indium(I) chloride (space group Cmcm) / DFT (LDA) / VRH shear modulus G 10.44 GPa / VRH Young's modulus 27.83 GPa
ordered In0.75Ga0.25Se0.5S0.5 (space group R3m) / MACE-MPA-0+D3(BJ) (machine-learned potential) / VRH shear modulus G 17.07 GPa / VRH Young's modulus 43.13 GPa / elastic stiffness constant C11 76.42 GPa / elastic stiffness constant C12 30.88 GPa / elastic stiffness constant C13 9.09 GPa / elastic stiffness constant C33 42.28 GPa
hexagonal zinc sulfide / DFT-PBE / VRH shear modulus G 32.49 GPa / VRH Young's modulus 84.31 GPa / elastic stiffness constant C11 114.5 GPa / elastic stiffness constant C12 51.09 GPa / elastic stiffness constant C13 39.20 GPa; vs lab value: shear modulus = 33.3 GPa (single crystal), Young's modulus = 87.3 GPa (single crystal), C11 = 131.2 GPa, C12 = 60 GPa (wurtzite (2H), single crystal, 298 K), C13 = 45 GPa (wurtzite (2H), single crystal, 298 K)
face-centered cubic copper / EAM (force field) / VRH shear modulus G 47.98 GPa / VRH Young's modulus 129.0 GPa / elastic stiffness constant C11 170.1 GPa / elastic stiffness constant C12 121.8 GPa / elastic stiffness constant C44 75.83 GPa / ν (Hill average) 0.344; vs lab value: shear modulus = 45.5 GPa (polycrystal, 293 K), Young's modulus = 120 GPa (293 K, soft), C11 = 168.4 GPa (cubic, single crystal, 298 K), C12 = 121 GPa (fcc, single crystal), C44 = 75 GPa (single crystal, 300 K), Poisson's ratio = 0.35 (fcc, 293 K)